DFT results

crystal; space group; case; theory; remark; result; lab value
antiperovskite Sc3InN; Pm-3m, No. 221; -; GGA-PBE; -; volume 18 Å³/atom; volume 17.60 Å³/atom (diffraction)
Ge2 O6 Ti1; C2, No. 5; -; optB88-vdW; doubtful; hole mass (harmonic mean over directions) 3.972 m_e; -
Na2MgSn; P63/mmc; +1% uniaxial strain along [0001]; mBJ; -; computed smallest direct gap 0.682 eV; -
Mg3 S4 Zn1; Cmmm, No. 65; pressure: 6 GPa; GGA-PBEsol; -; volume 16 Å³/atom; -
In2CTe; R3m; +2% biaxial strain in the (0001) plane, other dimensions held; GGA-PBE; -; "energy relative to the unstrained cell 7.507 meV/atom; mean in-plane stress, positive in tension 2.299 GPa"; -
zinc-blende SiGe; -; biaxial ε∥ = +0.75%, (001) plane; GFN1-xTB (tight binding); without LO-TO splitting; highest zone-center phonon frequency 328 cm-1; Si0.5Ge0.5 (diamond-type random alloy, Fd-3m): highest zone-centre phonon 490 cm⁻¹ (film, 300 K, Raman scattering)
La2 O3; P6/mmm, No. 191; biaxial ε∥ = +2%, (0001) plane; GGA-PBE; -; volume 24 Å³/atom; unstrained La2 O3 (Ia-3): volume 18.62 Å³/atom (diffraction)
C3 Pb2 Si3 Sn2; R3m, No. 160; pressure: 4 GPa; PET-OMat-S (machine-learned potential); -; volume 18 Å³/atom; -